Simulation summary

* triclinic H2GaCl5 (space group P1): r²SCAN+D3(BJ) (remark: without LO-TO splitting) top zone-centre optical mode 2764 1/cm
* monoclinic Bi2HfBaO8 (space group C2/m): PBEsol (remark: without LO-TO splitting) top zone-centre optical mode 713 1/cm
* rhombohedral ordered HgSe0.75Te0.25 (space group R3m), +2.4% biaxial strain parallel to (11-20): r2SCAN (remark: without LO-TO splitting) top zone-centre optical mode 164 1/cm
* ZrMoN2 (space group P312): PET-OMat-S (machine-learned potential) (remark: without LO-TO splitting) top zone-centre optical mode 518 1/cm
* rhombohedral ordered TiPtGe0.5Si0.5 (space group R3m): PET-OMat-S (machine-learned potential) (remark: without LO-TO splitting) top zone-centre optical mode 331 1/cm
* PtNi5 (space group P-6m2), +1.5% biaxial strain in the (0001) plane, other dimensions held: PBEsol (remark: without LO-TO splitting) top zone-centre optical mode 279 1/cm
* rhombohedral Li2KAsBr6 (space group R-3): PBEsol (remark: without LO-TO splitting) top zone-centre optical mode 295 1/cm
* orthorhombic CoW (space group Pmma), -0.75% biaxial strain parallel to (001): r2SCAN (remark: without LO-TO splitting) top zone-centre optical mode 272 1/cm
* monoclinic In2Sc2YN5 (space group Cm), +1.5% biaxial strain parallel to (001): r2SCAN (remark: without LO-TO splitting) top zone-centre optical mode 608 1/cm
* hexagonal Ca3N2 (tricalcium dinitride) (space group P63/mmc): r2SCAN (remark: without LO-TO splitting) top zone-centre optical mode 523 1/cm
* tetragonal PbCdAg2Te4 (space group I-42m): LDA (remark: without LO-TO splitting) top zone-centre optical mode 161 1/cm
* orthorhombic RbIO3 (rubidium iodate) (space group Pmn21): PBEsol (remark: without LO-TO splitting) top zone-centre optical mode 764 1/cm
* Li2GaAlSe4 (space group I-42m): r2SCAN (remark: without LO-TO splitting) top zone-centre optical mode 401 1/cm
* rhombohedral CrAuO2 (space group R-3m), in the AuNiO2 lattice: SevenNet-0 (machine-learned potential) (remark: without LO-TO splitting) top zone-centre optical mode 663 1/cm
* Al2SSe2 (space group Imm2), on the lattice of Ga2SSe2: PET-OMAD-S (machine-learned potential) (remark: without LO-TO splitting) top zone-centre optical mode 478 1/cm
* orthorhombic ordered In0.25Ga0.75P0.75As0.25 (space group Amm2), +1% [001] uniaxial strain, lateral dimensions fixed: GFN1-xTB (tight binding) (remark: without LO-TO splitting) top zone-centre optical mode 332 1/cm
* Li2ZnGeS4 (space group I-42m): PBEsol (remark: without LO-TO splitting) top zone-centre optical mode 403 1/cm
* rhombohedral Sr2CsO6I (space group R-3): SevenNet-l3i5+D3(BJ) (machine-learned potential) (remark: without LO-TO splitting) top zone-centre optical mode 683 1/cm
* orthorhombic Pd5Ti (space group Cmmm): HSE06 (remark: without LO-TO splitting) top zone-centre optical mode 221 1/cm
* triclinic FeZnP2O7 (space group P1): PBEsol (remark: without LO-TO splitting) top zone-centre optical mode 1094 1/cm
* orthorhombic AuLaS2 (space group Pnnm): PET-OMat-S (machine-learned potential) (remark: without LO-TO splitting) top zone-centre optical mode 330 1/cm
* trigonal AlGa5As2Sb4 (space group P3m1): HSE06 (remark: without LO-TO splitting) top zone-centre optical mode 340 1/cm
* SrCa3Ge2O8 (space group Pm), on the lattice of SrCa3Sn2O8: PBEsol (remark: without LO-TO splitting) top zone-centre optical mode 611 1/cm
* orthorhombic TiB (titanium monoboride) (space group Cmcm): r2SCAN (remark: without LO-TO splitting) top zone-centre optical mode 752 1/cm
* rhombohedral SnAs2Se4 (space group R-3m): r²SCAN+rVV10 (remark: without LO-TO splitting) top zone-centre optical mode 229 1/cm
* ε-dititanium nitride (space group P42/mnm), -3% biaxial strain parallel to (110): HSE06 (remark: without LO-TO splitting) top zone-centre optical mode 747 1/cm
* tetragonal MgSeO4 (magnesium selenate) (space group I-4), -0.75% biaxial strain parallel to (001): PBEsol (remark: without LO-TO splitting) top zone-centre optical mode 885 1/cm
* MnP-type nickel monosilicide (space group Pnma), -1% biaxial strain parallel to (100): PET-OMAD-S (machine-learned potential) (remark: without LO-TO splitting) top zone-centre optical mode 416 1/cm; vs experiment: NiSi (Pnma): highest zone-centre phonon 398 cm⁻¹ (film, Raman scattering at room temperature)
* NaAu2AlF6 (space group R-3), on the lattice of NaAg2AlF6: r2SCAN (remark: without LO-TO splitting) top zone-centre optical mode 575 1/cm
* MgHg6Te7 (space group R3m), +1.6% uniaxial strain along [0001]: PET-MAD-S 1.6+D3(BJ) (machine-learned potential) (remark: without LO-TO splitting) top zone-centre optical mode 266 1/cm
* orthorhombic ordered In0.5Al0.5P0.5Sb0.5 (space group Pmm2), in the InGaPSb lattice: PET-OMat-S (machine-learned potential) (remark: without LO-TO splitting) top zone-centre optical mode 366 1/cm
* orthorhombic AgYBaSSe2 (space group Cmcm): r2SCAN (remark: without LO-TO splitting) top zone-centre optical mode 250 1/cm